Compound; Space group; System; Theory; Volume [Å³ per atom]; measured
Be4Br3I5; P1; -0.5% equibiaxial strain in (001); PBE+D3(BJ); 30.9; -
Pd3Se5Te; P31m; -; GGA-PBEsol; 20.1; -
SSeZn2; P3m1; -; r²SCAN; 21.1; -
Cd3Mn3O8; C2/m; +0.75% uniaxial deformation along [010]; MACE-MPA-0 (machine-learned potential); 12.9; -
SnPb3CGe3; Cm; -; r²SCAN; 27.3; -
C11b Ni2Ta; -; at 9 gigapascals; r²SCAN; 12.5; Ni2Ta (I4/mmm) at ambient pressure: volume = 13.11 Å³/atom (diffraction)
HgSeTeZn; Pmm2; +1.5% equibiaxial strain in (001); DFT-LDA; 27.8; -
Hf2KLaSe6; P4/mmm; -; MACE-MPA-0 (machine-learned potential); 28.0; -